First-principles data

[MS-B86bl] ZnFe3 in Pm-3m, no. 221: theoretical bandgap = 0.00 eV
[PET-OMat-S (machine-learned potential)] Sc3As2 in R-3m, no. 166: atomic volume = 22.9 Å³/atom; vs lab value: Sc3As2 (Pnma): volume 20.49 Å³/atom (diffraction)
[r²SCAN+SOC] Fe3Ge in Fm-3m, no. 225, (110)-plane biaxial strain: +3%: D(E) averaged from about 0.2 eV below to about 0.2 eV above E_F = 0.686 states/eV per atom, maximum atom-resolved spin moment = 2.715 Bohr magnetons, maximum absolute local orbital moment = 0.067 Bohr magnetons; vs lab value: unstrained Fe3Ge (Pm-3m): ordered moment 2.2 μB (for Fe, magnetization and Mossbauer spectroscopy)
[PET-MAD-S 1.6 (machine-learned potential)] LiNaGeF6 in P312, no. 149: elastic stiffness constant C44 = 22.79 GPa, VRH Poisson's ratio = 0.252, v_L (polycrystal) = 4.548 km s⁻¹, S-wave velocity of the polycrystalline material = 2.619 km s⁻¹, Debye temperature from elastic constants = 380.2 K
[HSE06] BiCaBaPO6 in R3, no. 146: theoretical bandgap = 4.03 eV
[PBEsol] Sc4CSeS2 in P2/m, no. 10: electron-phonon resistivity at 300 K = 28.6 uOhm cm
[HSE06] CsCO3 in R-3c, no. 167: theoretical bandgap = 0.00 eV
[r²SCAN] K2Li4AsSb in Pmm2: CBM effective mass = 0.27 mₑ
[PET-OMat-S (machine-learned potential)] RbY2TlS4 in P-6m2: elastic stiffness constant C44 = 20.60 GPa, VRH Poisson's ratio = 0.263, v_L (polycrystal) = 4.065 km s⁻¹, S-wave velocity of the polycrystalline material = 2.305 km s⁻¹, Debye temperature from elastic constants = 254.2 K
[PET-OMAD-S (machine-learned potential)] InCdRbBr6 in P312, no. 149: formation energy = -1.18 eV per atom
[HSE06] AlTa in P213, no. 198: atomic volume = 17.1 Å³/atom
[HSE06] Sn2AgPd2 in P-3m1, no. 164: D(E) averaged from about 0.2 eV below to about 0.2 eV above E_F = 0.249 states/eV per atom